{"formula": "ScInGa₂O₆", "sg": "R3", "case": "+2.4% biaxial strain in the (0001) plane", "xc": "DFT (PBE)", "atomic volume [A^3/atom]": 11.7}
{"formula": "ZnTe", "xc": "PBE+D3", "calculated Eg^dir [eV]": 1.270, "experiment": "band gap = 2.25 eV (cubic, 300 K)"}
{"formula": "K₂TaAsO₆", "sg": "Fm3̄m", "xc": "HSE06@PBE", "calculated Eg^dir [eV]": 3.485}
{"formula": "Y₂TaNbO₈", "sg": "C2", "case": "+2% biaxial strain in the (001) plane", "xc": "DFT (PBEsol)", "longest Y bond length in the first coordination shell [Å]": 2.462, "strain along the (001) plane normal [%]": -1.710}
{"formula": "GaAlPAs", "sg": "P3m1", "case": "+1% biaxial strain in the (0001) plane, other dimensions held", "xc": "DFT (PBEsol)", "directionally averaged hole effective mass (harmonic mean) [m₀]": 0.197, "strain energy [meV per atom]": 2.433, "average in-plane stress (σxx + σyy)/2 (tensile > 0) [GPa]": 1.879}
{"formula": "ZnSnO₂", "sg": "P2₁/m", "xc": "LDA (VWN)", "electron effective mass [m₀]": 0.44}
{"formula": "stannite Cu₂CdSnS₄", "sg": "I4̄2m", "case": "+1.2% biaxial strain in the (001) plane", "xc": "PBE+D3", "atomic volume [A^3/atom]": 21.5}
{"formula": "YSc₂InN₄", "sg": "I4/mmm", "xc": "r²SCAN+SOC", "remark": "doubtful: it includes the strain energy of another functional's geometry", "heat of formation [eV per atom]": -1.49}
{"formula": "LaAg", "sg": "Pm3̄m", "xc": "DFT (PBEsol)", "C44 [GPa]": 23.93, "direction-averaged Drude plasma frequency [eV]": 5.235, "ρ0λ averaged over transport directions [10⁻¹⁶ Ω m²]": 10.15, "Poisson's ratio (Voigt–Reuss–Hill average)": 0.389, "longitudinal acoustic velocity (polycrystalline average) [km/s]": 3.156, "polycrystalline transverse sound velocity [km/s]": 1.347, "experiment": "C44 = 20.9 GPa (270 K, elastic constant measurement)"}
{"formula": "ordered Ge₁.₅Si₁.₅N₄", "sg": "R3̄m", "xc": "DFT (PBE)", "unit-cell parameter a [Å]": 5.691, "unit cell dimension c [Å]": 14.02, "density [g/cm3]": 5.247, "⟨dNN⟩ [Å]": 1.907, "min. Ge–1NN distance [Å]": 1.894, "longest Ge bond length in the first coordination shell [Å]": 1.981}
{"formula": "Sr3ZrSn2O9", "sg": "Cmmm", "case": "+2% biaxial strain in the (010) plane, other dimensions held", "xc": "DFT (PBEsol)", "strain energy [meV per atom]": 11.49, "average in-plane stress (σxx + σyy)/2 (tensile > 0) [GPa]": 6.781}
{"formula": "Ni", "case": "-0.75% uniaxial strain along [110]", "xc": "RPBE", "DOS near EF (about ±0.2 eV) [states/eV per atom]": 1.726, "Fermi velocity averaged over the Fermi surface [10⁵ m/s]": 2.747, "spin polarisation in the vicinity of the Fermi level [%]": -80.02, "max. atomic spin moment ms [μ_B]": 0.679, "strain energy [meV per atom]": 0.499, "σ (uniaxial, tension positive) [GPa]": -1.919, "experiment": "unstrained Ni (Fm-3m): ordered moment = 0.62 μB (for Ni, neutron scattering)"}